β-Mg₂Si, ε_[110] = -0.75%, uniaxial; HSE06; theoretical Eg^dir: 2.592 eV; vs experiment: unstrained Mg2Si (Fm-3m): smallest direct gap = 2.17 eV (roughly, at 77 K, by reflectivity)
CaGaHSi (P3m1), (0001) in-plane biaxial strain of -1.5%; GW (G0W0@PBE); theoretical Eg^dir: 1.949 eV
wurtzite AlN (P63mc), -2.25% biaxial strain in the (0001) plane, other dimensions held; GW (G0W0@PBE); theoretical Eg^dir: 6.240 eV; vs experiment: unstrained AlN (wurtzite, P63mc): band gap = 6.2 eV (298 K)
BInN₂ (P4̄m2), (001) in-plane biaxial strain of -1%; PBEsol; theoretical Eg^dir: 0.740 eV
AlInN₃Sc (P3m1); GW (G0W0@PBEsol); theoretical Eg^dir: 3.536 eV
AlCl₃ (R3̄c); HSE06@PBE; theoretical Eg^dir: 4.793 eV
O3-NaO₂Rh (R3̄m), (0001) in-plane biaxial strain of -4.5%; revPBE; theoretical Eg^dir: 1.318 eV; vs experiment: unstrained NaO2Rh (R-3m): band gap = 1.8 eV (298 K, UV-vis diffuse reflectance)
wurtzite CSi, +3% biaxial strain in (0001), no Poisson relaxation; PBE0@PBE; theoretical Eg^dir: 5.332 eV; vs experiment: unstrained CSi (cubic, F-43m): smallest direct gap = 6.0 eV (300 K)
fluorite-type SrCl2 (Fm-3m), +3% biaxial strain in the (001) plane, other dimensions held; LDA; theoretical Eg^dir: 5.245 eV; vs experiment: unstrained SrCl2 (Fm-3m): band gap = 7.5 eV (Cl K and L2)
antifluorite Rb₂S; GW (G0W0@PBE); theoretical Eg^dir: 4.006 eV
vacancy-ordered double perovskite Rb2PtCl6 (Fm-3m), on the lattice of Cs2PtCl6; HSE06@PBE; theoretical Eg^dir: 3.389 eV
CuAu-ordered AsGa₂P (P4̄m2), (001) in-plane biaxial strain of -3%; GW (G0W0@PBE); theoretical Eg^dir: 2.095 eV; vs experiment: GaP0.5As0.5 (alloy, F-43m): smallest direct gap = 2.04 eV (polycrystal, 1e+17 carriers per cm³, 300 K, electroreflectance)
alpha-AlF3 (R-3c), +3% biaxial strain in the (0001) plane, other dimensions held; PBEsol; theoretical Eg^dir: 7.506 eV; vs experiment: unstrained AlF3 (R-3c): band gap = 11.0 eV (approximate value)
tetragonal BaO₂ (I4/mmm), +4.5% shear deformation between [110] and [001]; PBEsol; theoretical Eg^dir: 2.101 eV
B1 BaTe, ε_[110] = +1.5%, uniaxial; HSEsol; theoretical Eg^dir: 2.565 eV
FIPb (P4/nmm); GLLB-SC; theoretical Eg^dir: 3.529 eV
rock-salt SrTe, (001) in-plane biaxial strain of +0.8%; GW (G0W0@PBE); theoretical Eg^dir: 3.619 eV; vs experiment: unstrained SrTe (Fm-3m): smallest direct gap = 3.6 eV (optical spectroscopy)
delafossite CuLaO₂; PBEsol; theoretical Eg^dir: 2.419 eV
AgCl₆Cs₂In double perovskite; LDA (VWN); theoretical Eg^dir: 0.773 eV
As₂SrZn₂ (P3̄m1); HSE06@PBE; theoretical Eg^dir: 1.090 eV
B₂NP (P3m1); HSE06; theoretical Eg^dir: 1.921 eV
AlSb, ε_[111] = +0.75%, uniaxial; PBE+D3(BJ); theoretical Eg^dir: 1.546 eV; vs experiment: unstrained AlSb (zincblende, F-43m): smallest direct gap = 2.3 eV (0 K, at zone centre)
HgMgS₂ (P4̄m2), ε_[001] = -1%, uniaxial; PBEsol; theoretical Eg^dir: 1.051 eV
AsIn₂P (P4̄m2); GW (G0W0@PBE); theoretical Eg^dir: 0.601 eV
ScAlN2 (R-3m), -0.8% biaxial strain in the (0001) plane; PBEsol; theoretical Eg^dir: 2.469 eV
GaSb; LDA (remark: doubtful: the gap is so narrow that the bands may be crossed or inverted); theoretical Eg^dir: 0.043 eV; vs experiment: band gap = 0.7 eV (cubic, 300 K)
cubic F₂Hg, at 6 GPa; GW (G0W0@PBE); theoretical Eg^dir: 2.606 eV
C₂GeSi (R3m); PBE; theoretical Eg^dir: 2.010 eV
defect chalcopyrite Al₂Se₄Zn; HSE06@PBE; theoretical Eg^dir: 3.218 eV; vs experiment: band gap = 3.5 eV (single crystal, 298 K)
Janus SSeSn (P3m1), (0001) in-plane biaxial strain of +3%; GW (G0W0@PBE); theoretical Eg^dir: 0.936 eV
MgSe₂Zn (R3̄m), +1.12% shear deformation between [112̄0] and [0001]; PBE; theoretical Eg^dir: 0.619 eV
tetragonal O₂Zr, +3% biaxial strain in (001), no Poisson relaxation; HSE06@PBE; theoretical Eg^dir: 5.663 eV; vs experiment: O2Zr (tetragonal, P42/nmc): smallest direct gap = 5.87 eV (film, nanostructure, 5 nm layers in Al2O3 nanolaminate, Al2O3 absorption subtracted, optical transmission and reflection)